DFT results

- Eu₂Os₂B₂C in #12: DFT-r2SCAN density ρ 10.28 g/cm3, E_compound − E_competing phases -15 meV atom⁻¹, cohesive energy per atom 6.17 eV per atom, DOS at E_F 0.63 per eV per atom
- Gd2HgO4 in C2/m, temperature: 300, mass of: Hg, mass: 40.0: Boltzmann equation in r2SCAN, with Hg's mass set to 40 (remark: without scattering by spins) orientation-averaged phonon thermal conductivity at room temperature from the Boltzmann transport equation using r²SCAN and a modified mass for one element 5.81 W/m·K, phonon thermal conductivity κ_ph in the highest-κ direction at room temperature, from the Boltzmann equation with r2SCAN and a modified mass for one element 6.90 W/m·K, lowest directional κ_L at room temperature (r2SCAN, phonon BTE, mass of one element altered) 4.80 W/m·K, ratio of κ_ph along the most conductive direction to that along the least conductive at room temperature with one element assigned a different mass (Boltzmann transport, r²SCAN meta-GGA) 1.44, r2SCAN BTE isotope-pure κ_ph at room temperature, averaged over directions, with one element assigned a different mass 5.83 W/m·K, κ_ph,a (300 K, r2SCAN BTE, modified mass for one atomic species) 5.62 W/m·K
- MgHgTe2 in R3m: DFT-HSE06 calculated minimum direct band gap 0.99 eV
- Pb₃SnTe₄ in #65: r2SCANh net magnetic moment μ 0.00 μB/atom
- CeZnGe in #194: DFT-r2SCAN density ρ 6.91 g/cm3, E_compound − E_competing phases -79 meV atom⁻¹, cohesive energy per atom 3.85 eV per atom, DOS at E_F 0.28 per eV per atom
- Al2BiSb in P-4m2: r2SCAN+rVV10 calculated electronic band gap 1.03 eV
- Gd2Mo4O15 in P21/c: r2SCAN+U E_form -2.43 eV per atom
- Ra₃Si₆O₉N₄ in #143: r2SCAN with the gap of HSE06, with independent particles film extinction coefficient at 365 nm 0.00, film RI at 365 nm 1.81
- AgMg₂InS₄ in #8: DFT-r2SCAN density ρ 3.52 g/cm3, E_compound − E_competing phases 37 meV atom⁻¹, cohesive energy per atom 3.65 eV per atom
- Hf2TlC in P63/mmc: the Boltzmann equation for a metal (on r2SCAN's electron-phonon coupling, with PBEsol's spin-orbit correction) electronic mean free path ℓ at room temperature from r²SCAN, with any spin–orbit coupling correction included 17.5 nm, electron-phonon resistivity ρ_e-ph at room temperature 13.02 μΩ cm, electrical resistivity of a square nanowire 8 nm wide at room temperature (r2SCAN, with any SOC correction) 19.9 μΩ cm, Drude relaxation time at room temperature (r2SCAN, with any spin-orbit correction) 23.3 fs, ratio of worst-direction to best-direction resistivity in r2SCAN, after any SOC correction 8.51, electrical resistivity due to phonon scattering at room temperature in the direction of highest conductivity (r²SCAN plus any spin-orbit coupling correction) 9.19 μΩ cm
- Cu₃AsSe₄ in #31: r2SCANh calculated electronic band gap 0.23 eV; vs experimental value: Cu3AsSe4 (I-42m): band gap 0.88 eV (298 K)
- LaMgGa in #189: DFT-PBEsol V/N 24.7 Å³ per atom; vs experimental value: volume 25.56 Å³/atom (diffraction)
- Ni₃TeSe in #11: r2SCAN+rVV10, from the optical spectrum intraband plasma energy ħω_p 2.85 eV
- MgCN2 in R-3m: perturbation theory (r2SCAN) ε_∞ used in AMSET 3.2
- NiMnFeS₄ in #74: DFT-r2SCAN B_0 83 GPa
- P₄S₃ in #62: r2SCAN+rVV10 calculated electronic band gap 2.55 eV
- monoclinic double perovskite Sr₂YNbO₆: DFT-r2SCAN B_0 147 GPa
- PbZrO₄ in #88: r2SCAN, harmonic lowest optical phonon frequency ω_opt(Γ) in r2SCAN (< 0 if imaginary) 14 cm⁻¹, ω_max(Γ) (r2SCAN, no LO-TO splitting) 659 cm⁻¹, lowest cell-doubling phonon frequency (r2SCAN, negative if imaginary) -47 cm⁻¹, largest imaginary phonon frequency (r2SCAN, given as negative, 0 if none) -47 cm⁻¹, maximum phonon energy ħω_max (r²SCAN) 682 cm⁻¹
- hexagonal elpasolite Cs₂NaCrF₆: r2SCAN+U shear modulus 20 GPa, modulus of elasticity 52 GPa
- TlSc4Se3 in P63/mmc: DFT-PBEsol V/N 20.8 Å³ per atom
- fergusonite LaNbO₄: DFT-r2SCAN density ρ 5.85 g/cm3, E_compound − E_competing phases -84 meV atom⁻¹, cohesive energy per atom 7.05 eV per atom; vs experimental value: density 5.906 g/cm³ (monoclinic, powder, X-ray density, XRD unit cell)
- Zn₂SiSe₄(112) surface in #82: r2SCAN+rVV10 surface energy 0.68 J m⁻²
- PtSi₂ in #58: DFT-r2SCAN V/N 16.0 Å³ per atom
- Rb₂KMoCl₆ in #225: DFT-HSE06 E_form -1.74 eV per atom